VSeS [P-3m1], superlattice period 4 + 4; r²SCAN+D3(BJ) (remark: doubtful); volume 18.9 Å³/atom
intermetallic IrPtAl2 [R-3m], superlattice period 4 + 4; DFT-PBEsol; volume 13.9 Å³/atom
intermetallic Mg5Cd5Y2 [Pmma], superlattice period 2 + 2; DFT (r2SCAN); volume 23.2 Å³/atom
intermetallic V4PdIn [Cmmm]; PET-OMAD-S (machine-learned potential); volume 14.4 Å³/atom
intermetallic RuNiAu2 [P4mm]; DFT (r2SCAN) (remark: doubtful: the cells may be in different spin or electronic states, so their differences needn't come from the stated change); volume 14.8 Å³/atom
lanthanum vanadium tungsten nitride La2VWN4 [P4/mmm], superlattice period 1 + 1; DFT (r2SCAN); volume 14.0 Å³/atom
hcp Ag [P63/mmc]; DFT-PBEsol; volume 16.7 Å³/atom; vs lab value: volume 17.81 Å³/atom (diffraction)
chromium iron nitride Cr3Fe3N2 [P312], superlattice period 2 + 2; DFT-PBEsol; volume 9.8 Å³/atom